Calculated properties

InAl3B2N6 in P1 / DFT-PBEsol / cell length a 4.761 angstrom / lattice parameter b 5.201 angstrom / lattice parameter c 5.216 angstrom / crystallographic density D_x 4.465 g/cm³ / mean nearest-neighbour distance 1.712 angstrom
Nb2Ta2HfN5 in I4/mmm / PET-OMAD-S (machine-learned potential) (remark: without LO-TO splitting) / ω_max(Γ) 632 cm^-1
Tb2Co2Tl in C2/c / DFT-PBE / cell length a 9.830 angstrom / lattice parameter b 5.456 angstrom / lattice parameter c 7.889 angstrom / ∠(a, c) of the conventional cell 105.6 deg
AlBSb2 in R3m, under 3 GPa pressure / DFT-PBE / average volume per atom 23.5 Å³ per atom
W2SeTe3 in P-3m1 / rev-vdW-DF2 / m_h* (harmonic average over directions) 0.675 mₑ / configurational energy relative to the ordered P3m1 structure containing 7% unlike pairs 1.013 meV/atom
FeZnTe2 in R3m / MACE-MPA-0 (machine-learned potential) (remark: not the ground state) / C44 19.19 GPa / ν_VRH 0.299 / longitudinal sound speed in the polycrystalline material 3.620 km s⁻¹ / isotropic aggregate V_S 1.938 km s⁻¹ / elastic-constant Debye temperature T_D 210.5 K
Ge2Bi2Te5 in Cm, +2% (010) biaxial strain / PET-OMAD-S (machine-learned potential) / E_strain 5.497 meV/atom / average in-plane stress (tensile positive) 1.333 GPa
Sb2SeTe2, 2D form, in-plane strain: -3%, biaxial / LAK (remark: doubtful) / ionization potential (IP) 4.44 eV
Cu3CSe in Amm2, uniaxially strained by +1.6% along [010], zero transverse strain / DFT-PBE / density of states within about 0.2 eV of the Fermi energy 0.509 states/eV per atom / E_strain 1.432 meV/atom / uniaxial stress (tension positive) 2.135 GPa
NbZrHf2O8 in Pmm2, +1.2% strain applied along the [001] axis / DFT-PBEsol / cell length a 3.551 angstrom / lattice parameter b 3.551 angstrom / lattice parameter c 10.31 angstrom / crystallographic density D_x 8.543 g/cm³ / mean nearest-neighbour distance 2.052 angstrom / smallest first-neighbour distance of zirconium 2.065 angstrom
SnSi5 in Imm2 / DFT-PBEsol (remark: doubtful: the gap is so narrow that the bands may be inverted) / CBM effective mass 0.26 mₑ
Sb in Cmmm / WC / density of states within about 0.4 eV of the Fermi energy 0.540 states/eV per atom
MgCaAsI in Pmm2, +2% (001) biaxial strain / DFT-PBEsol / E_strain 2.358 meV/atom / average in-plane stress (tensile positive) 0.526 GPa
BiSn in I-4m2 / WC / theoretical bandgap energy 0.00 eV
Hf3Ti4N7 in R-3m / DFT-r2SCAN / average volume per atom 10.4 Å³ per atom
WCaBa2O6 in I4/m, +2.4% (110) biaxial strain / HSE06@PBE / theoretical bandgap energy 4.64 eV [measured: unstrained WCaBa2O6 (I4/m): band gap 3.6 eV (powder, diffuse reflectance)]
LiBS2 in I-42d / DFT-PBE / theoretical bandgap energy 2.51 eV
AlCuPt in P3m1 / r2SCAN+rVV10 / density of states within about 0.2 eV of the Fermi energy 0.424 states/eV per atom / mean Fermi speed 7.303 10⁵ m/s
Hf2ZrSi3N8 in P1 / DFT-PBE (remark: doubtful) / CBM effective mass 1.04 mₑ
wurtzite ZnTe in P63mc / PET-MAD-S 1.6+D3(BJ) (machine-learned potential) / G_Hill 24.22 GPa / Hill Young's modulus E_H 62.48 GPa / C11 84.39 GPa / C12 35.92 GPa / C13 26.72 GPa / C33 98.68 GPa [measured: ZnTe (F-43m): shear modulus 23.4 GPa, Young's modulus 61.1 GPa]
Si3C2Ge in I-4m2, -1.6% strain applied along the [110] axis / DFT-PBEsol / density of states within about 0.2 eV of the Fermi energy 0.195 states/eV per atom
BiSbSe2Te in R3m / PBE+D3 (remark: doubtful: it includes the strain energy of another functional's geometry) / ΔE_f -0.25 eV per atom
AlLiO2 in P3m1 / MACE-MPA-0 (machine-learned potential) / ΔE_f -2.62 eV per atom [measured: AlLiO2 (P41212): formation enthalpy -1190 kJ/mol (298 K, Kubaschewski's thermochemical tables)]
NiW2 in Fm-3m / PBEsol+SOC / density of states within about 0.2 eV of the Fermi energy 1.280 states/eV per atom / mean Fermi speed 3.375 10⁵ m/s
Al2GaInO6 in R3, +1% strain applied along the [0001] axis / PET-OMAD-S (machine-learned potential) / E_strain 0.863 meV/atom / uniaxial stress (tension positive) 2.801 GPa
Co2LaAs2 in I4/mmm, +1.5% (001) biaxial strain / SevenNet-0 (machine-learned potential) / average volume per atom 17.5 Å³ per atom [measured: unstrained Co2LaAs2 (I4/mmm): volume 17.21 Å³/atom (298 K, diffraction)]
TiSiC2 in P3m1 / HSEsol / theoretical lowest direct bandgap 2.144 eV
Ag in R-3m / optB88-vdW / average volume per atom 18.0 Å³ per atom [measured: Ag (Fm-3m): volume 16.87 Å³/atom (diffraction)]
Ga4YN5 in C2/m / DFT-PBEsol / softest optical mode frequency at q = 0 (negative if unstable) -115.9 cm^-1 / orientationally averaged electronic relative permittivity ε_r,∞ 9.238 / polarization-averaged long-wavelength refractive index 3.039
Ta in Im-3m / DFT (LDA) / density of states within about 0.2 eV of the Fermi energy 1.323 states/eV per atom / mean Fermi speed 6.142 10⁵ m/s
Sc2GeSiO7 in C2/m, C2/m chemical order, 0% hetero-pairs / DFT-PBEsol / average volume per atom 12.0 Å³ per atom
rock-salt GeC / PET-MAD-S 1.6 (machine-learned potential) / average volume per atom 10.2 Å³ per atom